As measured, AlN (P63mc) at ambient pressure has a volume of 10.43 Å³/atom (diffraction). According to GGA-PBE, wurtzite AlN (P63mc) (at 5 GPa) has a volume of 10 Å³ per atom.

When Ba2ZnTeO6 (12-layer polytype, R-3m) is measured, the band gap is 3.52 eV (powder, UV-visible absorption). At the r²SCAN level, Ba2ZnTeO6 (Fm-3m) shows a theoretical bandgap energy of 1.5 eV.

Experiment gives CoFe (Pm-3m) at ambient pressure a saturation moment per atom of 2.42 μB (ordered alloy). At the GGA-PBEsol level, B2 CoFe (pressurized to 6 GPa) shows a magnetization M of 2.2 μB per atom.

At the GGA-PBEsol level, Ba2TiMoO6 (Fm-3m) shows a density of states within about 0.2 eV of the Fermi energy of 0.347 states/eV per atom.

At the r²SCAN level, In2Ga2P3Sb (Amm2) (uniaxially strained by -1.6% along [100]) shows a ΔE vs. the undeformed cell of 2.009 meV/atom and a tension-positive uniaxial stress of -1.607 GPa.

At the GGA-PBE level, InSc3N4 (P-6m2) shows a theoretical minimum direct energy gap of 1.207 eV.

In the lab, unstrained CuAlSe2 (I-42d) shows a volume of 21.54 Å³/atom (diffraction). According to GGA-PBEsol, chalcopyrite copper aluminum diselenide (-1.5% equibiaxial strain in (001)) has a volume of 21 Å³ per atom.

At the GGA-PBEsol level, Ba2NiB6O12 (R-3) (remark: doubtful) shows an electron band mass of 5.06 m_e.

According to GGA-PBEsol, Ti3Sn (Pm-3m) (uniaxially strained by -1.5% along [001]) has a volume of 17 Å³ per atom.

According to r²SCAN, HfSnS3O (Cm) (ε = +3.6% along [010], all other strain components zero) has an electron band mass of 0.43 m_e.

At the PET-OMAD-S (machine-learned potential) level, Ag2In (Pmm2) (+2.4% equibiaxial strain in (100)) shows a ΔE vs. the undeformed cell of 5.959 meV/atom and an average in-plane stress (σxx + σyy)/2 (tensile > 0) of 2.074 GPa.

At the LAK level, Ge2SeTe (P4/mmm) shows a volume of 26 Å³ per atom.

At the SevenNet-0 (machine-learned potential) level, AlGaN2 (P3m1) (uniaxially strained by -1% along [1-100]) shows a ΔE vs. the undeformed cell of 0.923 meV/atom and a tension-positive uniaxial stress of -2.638 GPa.

According to r²SCAN+D4, AgAuO (Cmme) (uniaxially strained by +2.4% along [100]) has a theoretical bandgap energy of 0.8 eV.

According to GGA-PBEsol, Ta2Nb2MoRuN6 (P-6) has a density of states within about 0.4 eV of the Fermi energy of 0.566 states/eV per atom.

Experiment gives AgF (Fm-3m) a volume of 14.89 Å³/atom (diffraction). At the PBE+D4 level, rock-salt AgF (Fm-3m) shows a volume of 15 Å³ per atom.

At the PET-OMat-S (machine-learned potential) level, Cu2CdTiTe4 (I-42m) shows a volume of 30 Å³ per atom.

Experimentally, AuMnSb (F-43m) has an ordered moment of 4.2 μB (for Mn). At the GGA-PBEsol level, AuMnSb (F-43m) (remark: not the ground state) shows a density of states within about 0.2 eV of the Fermi energy of 0.460 states/eV per atom, a Fermi velocity averaged over the Fermi surface of 4.611 10⁵ m/s, a spin polarization around the Fermi energy of -32.37 % and a largest single-site spin moment (m_max) of 4.212 μB.

Experiment gives KYS2 (R-3m) a volume of 25.54 Å³/atom (293 K, diffraction). According to WC, KYS2 (R-3m) has a volume of 25 Å³ per atom.

At the optB88-vdW level, Sn2S3Se (P3m1) (-1% biaxial strain in the (0001) plane) shows a volume of 24 Å³ per atom.

According to GGA-PBEsol, Ba2HfZrO6 (P4/mmm) has a static εr of 54.

At the GGA-PBEsol level, InGaBN3 (Cm) shows a unit-cell edge length a of 10.21 Å, a b-axis length of 3.034 Å, a c lattice constant of 4.460 Å, a mass density of 6.338 g cm⁻³, an average nearest-neighbor distance of 1.741 Å and a β angle of the conventional unit cell of 115.8 degrees.

Experimentally, Sr2InNbO6 (P21/c) has a volume of 13.35 Å³/atom (diffraction). According to GGA-PBEsol, Sr2InNbO6 (P4/mmm) has a volume of 14 Å³ per atom.

At the BLYP+U level, MgMnF4 (Cmmm) (+3% uniaxial strain along [010], other dimensions held) shows a magnetization M of 0.8 μB per atom.